DFT-HSE06 predicts that Li5HF6 (space group No. 1) has an E_f of -2.79 eV/atom.
r2SCANh gives Ca2YNbO6 (space group No. 4) an E_f of -3.40 eV/atom.
r2SCAN+rVV10 predicts that CoFeO(PO4) (space group No. 15) has a total magnetic moment per atom of 0.00 μB/atom.
DFT-r2SCAN gives KTlBr2 (space group P4/mmm) a total magnetic moment per atom of 0.00 μB/atom.
r2SCAN+rVV10 gives Cu3Mn2O6 (space group P-1) a total magnetic moment per atom of 0.45 μB/atom.
HSEsol predicts that Rb2CdSiS4 (space group I-42m) has a calculated energy band gap of 4.08 eV.
DFT-r2SCAN predicts that CeNb5O14 (space group No. 11) has a D_calc of 5.08 g cm⁻³, an energy above the lowest-energy combination of other phases of 47 meV per atom and a cohesive energy per atom of 6.79 eV/atom.
DFT-r2SCAN predicts that Gd3PbC (space group No. 221) has a site magnetic moment (max.) of 7.03 Bohr magnetons, a volume magnetization μ_0M of 2.08 T, a Fermi-level spin polarization magnitude of 70 % and a min(E_non-FM) − E_FM of 33 meV per magnetic atom.
DFT-r2SCAN gives Nb2MoRh (space group No. 131) an E_f of -0.19 eV/atom.
r2SCAN+rVV10 predicts that Cs2AgAu (space group No. 166) has a total magnetic moment per atom of 0.00 μB/atom.
DFT-r2SCAN gives BaFe2O4 (space group No. 182) a site magnetic moment (max.) of 3.44 Bohr magnetons, a volume magnetization μ_0M of 0.00 T and a min(E_non-FM) − E_FM of -498 meV per magnetic atom. In the lab, BaFe2O4 (gamma, stuffed tridymite, orthorhombic Cmc2_1, Cmc21) shows an ordered moment of 3.74 μB (for Fe, 300 K, neutron powder diffraction).
r2SCAN+rVV10 gives γ-CrO(OH) (space group No. 36) an average volume per atom of 8.7 Å³ per atom. Measurements on CrO(OH) (Pmn21) find a volume of 7.70 Å³/atom (diffraction).
DFT-r2SCAN predicts that KPt4Ge (space group No. 63) has a calculated energy band gap of 0.00 eV.
r2SCAN+U gives Ni2PdF6 (space group No. 136) a largest altermagnetic band splitting of 0.21 eV, an average altermagnetic (AM) splitting of opposite-spin bands of 0.047 eV and an energy by which the lowest altermagnetic ordering is favored over its best non-AM competitor of 8.0 meV per magnetic atom.
r2SCAN+rVV10 predicts that Na3CrP2 (space group No. 72) has an average volume per atom of 21.6 Å³ per atom.
a study of an altermagnet's splitting in HSE06 (with r2SCAN+rVV10's k-mesh correction) predicts that Na4Fe2BeAs4 (space group No. 121) (remark: from a coarse k-mesh) has a HSE06-calculated average altermagnetic (AM) splitting of opposite-spin bands of 0.148 eV.
DFT-r2SCAN predicts that Ba2RhIrN2 (space group No. 123) has an E_f of -0.68 eV/atom.
DFT-PBE predicts that UCoIr5Zn (space group No. 123) has a site magnetic moment (max.) of 2.04 Bohr magnetons, a volume magnetization μ_0M of 0.00 T, a Fermi-level spin polarization magnitude of 0.0 % and a min(E_non-FM) − E_FM of -24 meV per magnetic atom.
DFT-r2SCAN gives Mn2O3 (space group No. 148) an E_f of -2.07 eV/atom. Experiment gives Mn2O3 (phase not stated) a formation enthalpy of -959 kJ/mol, or -1.988 eV/atom (298 K).
r2SCAN+rVV10 predicts that AgMnSe2 (space group No. 122) has a site magnetic moment (max.) of 3.94 Bohr magnetons, a volume magnetization μ_0M of 0.47 T, a Fermi-level spin polarization magnitude of 100 % and a min(E_non-FM) − E_FM of 101 meV per magnetic atom.
DFT-HSE06 gives LiCN (space group No. 186) a calculated direct band gap of 6.68 eV and a D_calc of 1.27 g cm⁻³. In experiments on LiCN (orthorhombic, Pnma), the density is 1.025 g/cm³.
DFT-r2SCAN predicts that KVFeAs2 (space group No. 119) has an E_f of -0.51 eV/atom.
r2SCAN+rVV10 predicts that Ca2BeWN4 (space group No. 82) has a D_calc of 5.27 g cm⁻³, an energy above the lowest-energy combination of other phases of 5 meV per atom and a cohesive energy per atom of 5.61 eV/atom.
DFT-r2SCAN gives Pt3Au2Ga6Al4 (space group R-3m) a bulk modulus of elasticity of 119 GPa, a shear modulus of 22 GPa and an E of 62 GPa.
r2SCAN+rVV10 gives FeThS3 (space group No. 63) a calculated direct band gap of 0.92 eV.
r2SCAN+U predicts that KCoO2 (space group No. 164) has a D_calc of 4.86 g cm⁻³. Measurements on KCoO2 (tetragonal, P4/nmm) find a density of 3.65 g/cm³ (powder, directly measured, not X-ray density).
DFT-HSE06 predicts that Cs2Mg(TeO3)2 (space group No. 5) has a calculated energy band gap of 4.60 eV.
DFT-r2SCAN predicts that NaNbS2 (space group P63/mmc) has a D_calc of 4.20 g cm⁻³, an energy above the lowest-energy combination of other phases of 6 meV per atom and a cohesive energy per atom of 4.78 eV/atom.
r2SCAN+rVV10 gives K6Si2O7 (space group P21/c) an average volume per atom of 16.2 Å³ per atom. Experimentally, it has a volume of 17.05 Å³/atom (diffraction).
DFT-r2SCAN gives MnCl (space group No. 12) an E_f of -0.97 eV/atom.
DD-r2SCANH with spin-orbit coupling predicts that BiHgO2Br (space group C2/c) has a calculated energy band gap of 3.22 eV.
DFT-r2SCAN gives beta-MoGe2 (space group No. 139) a D_calc of 8.88 g cm⁻³, an energy above the lowest-energy combination of other phases of 47 meV per atom, a cohesive energy per atom of 4.56 eV/atom and an electronic density of states at the Fermi level N(E_F) of 0.12 per eV per atom. In experiments on MoGe2 (I4/mmm), the density is 8.91 g/cm³ (β, MoSi2 type, X-ray).